Calculated properties

ordered Ge₀.₅Si₀.₅O₂ (space group Cmmm), in-plane biaxial strain of -1.5%, (001)-oriented, i.e. {001} in the tetragonal setting; PBEsol+D3(BJ); computed widest band gap in the vicinity of the Fermi level 2.947 eV; computed HOMO-LUMO gap 2.947 eV
Ba₂SrZr₂SnO₉ (space group Cmmm); PBEsol; E_f -3.20 eV/atom
cubic antiperovskite Na₃OCl, neutral vacancy on the sodium sublattice (V_Na), 35-site supercell, all Δμ = 0 relative to the elemental phases; PBEsol; E_form 2.69 eV
anatase-type tin dioxide (001) surface, 15.6 Å slab; LAK; computed minimum vertical band gap 0.485 eV; vs observed: SnO2 (P42/mnm): band gap 3.7 eV (n-type)
Sr₂Co₂O₅ (space group P4/mmm); PBE; maximum atom-resolved spin moment 2.106 Bohr magnetons; vs observed: SrCoO2.5 (Ima2): ordered moment 3.12 μB (for Co, give or take 0.13, the larger of two, on the octahedral site, at 10 K, by neutron diffraction, on a powder)
CoNiB₂ (100) surface (space group Pmn2₁), 5.9 Å slab; PBEsol; N(EF) 0.629 states/eV per atom
PtNiAl₃ (space group P3m1); r2SCAN+rVV10; bulk modulus 157 GPa
palladium silicide (Pd₂Si) (space group Pnma), cadmium on the palladium site (Cd_Pd) (4-fold site), 1 out of 16; PBE; density of states within about 0.4 eV of the Fermi energy 0.243 states/eV per atom
Rh₃Ni₂ (space group C2/m); PBE; net spin moment 0.25 Bohr magnetons per atom
GaBAl₄N₆ (space group Cm); PBE+D3; directional harmonic mean hole mass ⟨1/mh*⟩⁻¹ 0.753 m₀
SrCu₂Sb₂ (100) surface (space group P4/nmm), 4.5 Å slab; r2SCAN; workfunction 3.92 eV
TiIrO₄ (010) surface (space group Cmmm), 12.9 Å slab; PBE (remark: doubtful: it includes the strain energy of another functional's geometry); specific surface energy 0.81 J/m2